DFT results

[optB88-vdW] 2H-WS2: volume = 18.5 Å³/atom [measured: volume = 17.68 Å³/atom (diffraction)]
[SevenNet-l3i5 (machine-learned potential)] orthorhombic Ni3FeB2 (Fmm2, no. 42): volume = 8.7 Å³/atom